Computed values

compound & space group & system & theory & result & expt. \\
\hline
Au2Cu & P-3m1 & - & PBEsol & electronic DOS in a window of about ±0.2 eV centered on the Fermi energy 0.281 states/eV per atom; mean Fermi velocity ⟨v_F⟩ 11.49 10⁵ m/s & - \\
MnNiSe2 & R3m & sheet, 1 layer & rev-vdW-DF2 & electronic DOS in a window of about ±0.2 eV centered on the Fermi energy 0.519 states/eV per atom; degree of spin polarisation around E_F 47.18 %; largest on-site spin moment 3.171 μB & - \\
β-FeB & Pnma & - & PBEsol & electronic DOS in a window of about ±0.2 eV centered on the Fermi energy 0.784 states/eV per atom; degree of spin polarisation around E_F -75.39 %; largest on-site spin moment 1.183 μB & ordered moment = 1.1 μB (for Fe, 4 K, magnetisation) \\
orthorhombic MoS4Zr & #59 & 2D sheet, 1 layer & LDA & electronic DOS in a window of about ±0.2 eV centered on the Fermi energy 0.585 states/eV per atom & - \\